- cubic Cs₂TaNbS₆ (Fm-3m): r²SCAN calculated band gap 0.00 eV
- orthorhombic Si₃GeO₈ (Pmmm), +1% [100] uniaxial strain: DFT-LDA calculated band gap 3.72 eV
- trigonal YInAlN₃ (P-3m1), P-3m1 chemical order, 33% hetero-pairs: PBE0 calculated band gap 3.13 eV
- orthorhombic Si₄CGe₃ (Amm2), [010] axis strained by +1.6%, remaining dimensions unchanged: PBE+D3(BJ) calculated band gap 0.00 eV
- orthorhombic GeS (Pnma), -1% uniaxial strain along [001]: GW (G0W0@PBE) (remark: doubtful: the k-points may have missed a band edge, or a crossing of bands) calculated band gap 1.34 eV; vs measured: unstrained GeS (orthorhombic, Pnma): band gap = 1.74 eV (4.2 K)
- SiO2 (I4/mmm): HSE06@PBE calculated band gap 7.17 eV; vs measured: SiO2 (phase not stated): band gap = 9.0 eV (indirect)
- rhombohedral KNbSe₃ (R3m): HSE06@PBE calculated band gap 1.05 eV
- hexagonal zinc selenide: HSE06@PBE calculated band gap 2.17 eV; vs measured: band gap = 2.8 eV (wurtzite, 0 K, direct)
- TeO3 (R-3c), at 15 GPa: GW (G0W0@PBE) calculated band gap 3.20 eV; vs measured: TeO3 (VF3-type rhombohedral (phase I, beta-TeO3), R-3c) at ambient pressure: band gap = 3.25 eV (powder)
- monoclinic Ni₃Cu₃Sn₂ (Pm), pressurized to 3 GPa: GGA-PBE calculated band gap 0.00 eV
- hexagonal SiC (silicon carbide) (P-6m2): DFT-LDA calculated band gap 0.48 eV; vs measured: SiC (phase not stated): band gap = 2.3 eV (298 K, one of two polymorphs)
- orthorhombic Ga₂B₂N₃As (Pmm2), pressurized to 6 GPa: HSE06@PBE calculated band gap 1.80 eV
- trigonal MgGeN₂ (magnesium germanium nitride) (P3m1), pressurized to 6 GPa: r²SCAN calculated band gap 0.82 eV; vs measured: MgGeN2 (Pna21): band gap = 4.28 eV (film, optical transmittance)
- trigonal Si₆O (P-31m): r²SCAN+rVV10 calculated band gap 0.00 eV
- orthorhombic MnFePtNi (Pmmm), [100] axis strained by +2.4%, remaining dimensions unchanged: GGA-PBE calculated band gap 0.00 eV
- monoclinic MnCl₂ (manganese(II) chloride) (C2/m): r²SCAN+rVV10 calculated band gap 3.05 eV